BiAgSeS [P3m1, trigonal], constrained to the YAgSeS lattice / GGA-PBEsol (remark: doubtful: the gap is so narrow that the bands may be crossed or inverted) / theoretical band gap 0.1 eV
h-boron nitride [P6₃/mmc, hexagonal] / HSE06 hybrid DFT / theoretical band gap 5.5 eV; vs measured: band gap 6.0 eV (hexagonal, direct)
Ta2Nb3TiC6 [P3m1] / HSE06 hybrid DFT / theoretical band gap 0.0 eV
Zn₃CdS₄ [P-43m, cubic] / HISS / theoretical band gap 3.5 eV; vs measured: Cd0.25Zn0.75S (alloy, P63mc): band gap 3.2 eV (film, optical absorption)
PbSi₃O₈ [P2/m, monoclinic] / GGA-PBEsol / theoretical band gap 1.2 eV
Tl₃TeBr [C2/m, monoclinic], under biaxial strain of +1.5% in the (100) plane / evGW@r2SCAN / theoretical band gap 1.2 eV
Cd₃HgZn₂Se₆ [P1, triclinic] / HSE06 hybrid DFT / theoretical band gap 1.4 eV
Mg₂STe [R3m, rhombohedral] / GGA-PBEsol / theoretical band gap 1.4 eV
GeSn₆C [P3m1, trigonal], under biaxial strain of +1.2% in the (0001) plane / GGA-PBEsol / theoretical band gap 0.0 eV
HfZrNi₂ [Amm2, orthorhombic] / HSEsol+SOC / theoretical band gap 0.0 eV
ScTa₅ [Cmmm, orthorhombic] / HSE06 hybrid DFT / theoretical band gap 0.0 eV
Ta₄InGeN₂ [P-6m2, hexagonal] / GGA-PBEsol / theoretical band gap 0.0 eV
CaLa₂ZrO₆ [R3, rhombohedral] / DFT-LDA / theoretical band gap 4.3 eV
ScCoSi [P4/nmm, tetragonal] / HSE06 hybrid DFT / theoretical band gap 0.0 eV
ZnSnSeO₆ [P312, trigonal], constrained to the CdSnSeO₆ lattice / HSE06 hybrid DFT / theoretical band gap 2.4 eV
W2Rh3Zn [P4/mmm] / HSE06 hybrid DFT / theoretical band gap 0.0 eV
Ba3Mn2O5 [Immm], on the lattice of Ba3Cu2O5 / PBEsol+DMFT / theoretical band gap 0.0 eV
germanium dioxide [Pna2₁, orthorhombic] / r2SCAN+rVV10 / theoretical band gap 4.3 eV; vs measured: GeO2 (amorphous): optical gap 5.6 eV (absorption edge, fused glass)
Cd2Mg2S3Se [Pmm2] / sX-LDA / theoretical band gap 2.3 eV
Sr3BiO [Pm-3m] / HSE06 hybrid DFT / theoretical band gap 0.0 eV
stannite-type copper cadmium tin selenide, under biaxial strain of -2.4% in the (100) plane / TPSSh / theoretical band gap 0.3 eV; vs measured: unstrained Cu2CdSnSe4 (tetragonal, I-42m): band gap 0.89 eV
In₃AlAs₂Sb₂ [P3m1, trigonal], 2 GPa / GAM / theoretical band gap 0.0 eV
CoPt₂Al₄ [R-3m, rhombohedral], under biaxial strain of -1.2% in the (0001) plane / AM05 / theoretical band gap 0.0 eV
Sr₃Sc₂O₆ [I4/mmm, tetragonal] / r2SCAN meta-GGA / theoretical band gap 3.0 eV